First-principles data

- KCuThS3 (Cmcm): DFT (PBEsol) calculated direct band gap 1.94 eV [measured: band gap 2.95 eV (optical measurement)]
- LiSe₂Tl (P3̄m1, No. 164): hybrid DFT (HSE06) calculated direct band gap 1.17 eV
- Ag2ZnCl4 (I-42m): HSEsol calculated direct band gap 3.76 eV, crystallographic density Dx 3.70 g/cm^3, decomposition energy ΔEd (compound minus competing phases) 1 meV/atom
- BaK₂O₂ (I4̄2d, No. 122): hybrid DFT (HSE06) calculated direct band gap 2.75 eV
- BaF₆Ti (Fm3̄m, No. 225): hybrid DFT (HSE06) calculated direct band gap 7.27 eV, crystallographic density Dx 2.79 g/cm^3, decomposition energy ΔEd (compound minus competing phases) 14 meV/atom
- Al(OH)2F (P21/c): r²SCAN+rVV10 calculated direct band gap 7.14 eV
- AgCl₂Cs (I4̄m2, No. 119): hybrid DFT (HSE06) calculated direct band gap 4.16 eV, crystallographic density Dx 4.08 g/cm^3
- defect stannite ZnIn2Se4 (I-42m): hybrid DFT (HSE06) calculated direct band gap 1.79 eV [measured: ZnIn2Se4 (I-42m): band gap 1.86 eV (film, 10 K, optical absorption)]
- Li6BiH2I (P63/mmc): hybrid DFT (HSE06) calculated direct band gap 2.04 eV
- Rb2CuAgC4 (P-3m1): hybrid DFT (HSE06) calculated direct band gap 3.75 eV, crystallographic density Dx 2.49 g/cm^3, decomposition energy ΔEd (compound minus competing phases) 365 meV/atom
- cubic perovskite AgF₃Zn: hybrid DFT (HSE06) calculated direct band gap 4.53 eV, crystallographic density Dx 5.85 g/cm^3, decomposition energy ΔEd (compound minus competing phases) 27 meV/atom
- Ag₄Br₅Rb (F4̄3m, No. 216): HSEsol calculated direct band gap 2.18 eV, crystallographic density Dx 4.60 g/cm^3, decomposition energy ΔEd (compound minus competing phases) 120 meV/atom
- CMgO₃ (P6₃22, No. 182): r²SCAN0 calculated direct band gap 7.52 eV, crystallographic density Dx 2.98 g/cm^3, decomposition energy ΔEd (compound minus competing phases) 64 meV/atom [measured: CMgO3 (magnesite, R-3c): density 3 g/cm³]
- Bi4GeTe7 (P-3m1): hybrid DFT (HSE06) calculated direct band gap 0.95 eV [measured: band gap 0.21 eV (powder, temperature dependence of resistivity in the intrinsic region)]
- O₃SiSr (Pnma, No. 62): DFT (r2SCAN) calculated direct band gap 4.43 eV
- Li2Ni3SnO8 (C2/m): r²SCAN+U calculated direct band gap 0.76 eV
- HgLi₃Se₃Tl (P222₁, No. 17): hybrid DFT (HSE06) calculated direct band gap 1.78 eV
- C₆CuFr₂IrN₆ (Fm3̄m, No. 225): hybrid DFT (HSE06) calculated direct band gap 3.40 eV
- AsLiO₃Zn (P1̄, No. 2): hybrid DFT (HSE06) calculated direct band gap 4.82 eV
- BiNaPbTe₃ (Cm, No. 8): DFT (r2SCAN) calculated direct band gap 0.77 eV
- O₂Si (R32, No. 155): r²SCAN0 calculated direct band gap 8.69 eV, crystallographic density Dx 2.11 g/cm^3 [measured: O2Si (P42/mnm): optical gap 8.75 eV (single crystal, 290 K, optical absorption threshold); O2Si (hexagonal quartz-like): density 2.65 g/cm³]
- AcBr₇Sn₂ (Pm, No. 6): hybrid DFT (HSE06) calculated direct band gap 3.02 eV
- Ba₁₁O₃₁Ta₄V₄ (R3̄m, No. 166): hybrid DFT (HSE06) calculated direct band gap 4.56 eV
- Ba2BiO3I (P2/m): hybrid DFT (HSE06) calculated direct band gap 3.87 eV